formula & symmetry & system & functional & remark & result & lab value \\
\hline
CaY$_6$Ag & P$\bar{6}$m2 & - & RPBE & - & density of states within about 0.2 eV of the Fermi level 1.993 states/eV per atom & - \\
PdNi$_9$Al$_2$ & P4/mmm & - & WC & - & density of states within about 0.4 eV of the Fermi level 1.146 states/eV per atom; spin polarisation near the Fermi level -33.27 %; largest spin moment on one atom 0.509 μB & - \\
ordered W$_{0.5}$Mo$_{0.5}$Te$_2$ & P$\bar{6}$m2 & - & WC & - & mean electron mass 0.46 m_e & - \\
GaN & - & - & PET-MAD-S 1.6 (machine-learned potential) & without LO-TO splitting & top optical phonon 682 cm-1 & highest zone-centre phonon = 692 cm⁻¹ (300 K, inelastic x-ray scattering) \\
HfTi$_5$C$_3$N$_3$ & Cm & - & GGA-PBEsol & - & density of states within about 0.4 eV of the Fermi level 0.299 states/eV per atom & - \\
CoNi3Si4 & Pm & on the lattice of PtNi3Si4 & r²SCAN+rVV10 & - & calculated band gap 0.00 eV & - \\
PtPd$_2$ & Cmmm & - & SevenNet-l3i5 (machine-learned potential) & - & volume 15.5 Å³/atom & - \\
Ga$_2$AlSbAs$_2$ & P3m1 & - & LDA & - & lowest optical phonon at the zone centre (negative if imaginary) 49.30 cm⁻¹ & - \\
AuCl & - & 2D sheet, +1% equibiaxial in-plane strain & HSE & - & ionization energy 6.56 eV & - \\
2H-Si$_{0.5}$Ge$_{0.5}$ & - & - & r²SCAN & without LO-TO splitting & top optical phonon 413 cm-1 & Si0.5Ge0.5 (diamond-type random alloy, Fd-3m): highest zone-centre phonon = 490 cm⁻¹ (film, 300 K, Raman scattering) \\
HfNbSi$_2$O$_8$ & I$\bar{4}$ & - & SevenNet-0 (machine-learned potential) & without LO-TO splitting & top optical phonon 797 cm-1 & - \\
NaCuO & F$\bar{4}$3m & - & SevenNet-0 (machine-learned potential) & - & volume 12.6 Å³/atom & NaCuO (I4/m): volume = 15.31 Å³/atom (diffraction) \\
GaBAsSb & P3m1 & - & LDA & - & density of states within about 0.2 eV of the Fermi level 0.401 states/eV per atom; mean Fermi velocity 8.431 10⁵ m/s & - \\
PbZnI$_4$ & P3m1 & - & PBE+D3(BJ) & - & hole mass (harmonic mean over directions) 0.797 m_e & - \\
GeSi3 & P3m1 & -1.5% biaxial strain in the (0001) plane & CHGNet 0.3.0 (machine-learned potential) & - & energy relative to the unstrained cell 3.613 meV/atom; mean in-plane stress, positive in tension -1.945 GPa & - \\
HfZr$_2$S$_6$ & P$\bar{3}$m1 & shear strain of +0.75% between the [1$\bar{1}$00] and [11$\bar{2}$0] directions & r²SCAN & - & calculated smallest direct gap 1.782 eV & - \\
NaLaHf$_2$O$_6$ & Amm2 & space group Cm before optimization & GGA-PBE & - & energy relative to the Amm2 structure 0.00 meV/atom & - \\
LiCuTa2O6 (lithium copper tantalum oxide) & R3 & - & SevenNet-0+D3(BJ) (machine-learned potential) & - & volume 10.9 Å³/atom & - \\
Sr$_2$CaTi$_2$O$_7$ & I4mm & uniaxial ε_[001] = +1.5%, ε$_⊥$ = 0 & rigid-ion Morse (force field) & - & energy relative to the unstrained cell 1.910 meV/atom; uniaxial stress, positive in tension 3.128 GPa & - \\
PtNi$_3$ & Pm$\bar{3}$m & same cell size and shape as MnNi$_3$ & GGA-PBEsol & - & density of states at the Fermi level 1.671 states/eV per atom; spin polarisation near the Fermi level -60.46 %; largest spin moment on one atom 0.554 μB & - \\
Cr$_3$Fe$_3$Ge$_2$ & Amm2 & - & SevenNet-l3i5 (machine-learned potential) & - & shear modulus (Hill average) 40.19 GPa; Young's modulus (Hill average) 112.4 GPa & - \\
LiNiO$_2$ & P4/mmm & (110) biaxial strain, ε = +1.5% & GGA-PBE & doubtful & mean in-plane stress, positive in tension 4.800 GPa & - \\
ordered PbS$_{0.2}$Te$_{0.8}$ & R3m & - & GGA-PBE & - & hole mass (harmonic mean over directions) 0.765 m_e & - \\
rock-salt LaP & Fm-3m & +1.2% biaxial strain in the (001) plane & RPBE & - & energy relative to the unstrained cell 3.990 meV/atom; mean in-plane stress, positive in tension 1.816 GPa & - \\